Task: estimate the r2SCAN meta-GGA result for TiMg<sub>6</sub>O<sub>8</sub> in Fm-3m.
Answer: volume 10.0 Å³ per atom

When unstrained WSe2 (2H, P63/mmc) is measured, the band gap is 1.2 eV.
Q: What does r2SCAN+rVV10 give for 2H-tungsten diselenide in P6<sub>3</sub>/mmc (+1.12% shear strain between [1-100] and [11-20])?
A: The calculated band gap is 1.11 eV.